Calculated properties

Q: What does the Hubbard-I limit (on PBEsol, with multiplets scaled to measurement) give for EuGeSbO6 [P312]?
A: The ΔCT (occupied bands → 4f states) is 3.3 eV and the Hubbard-I lanthanide valency is 3.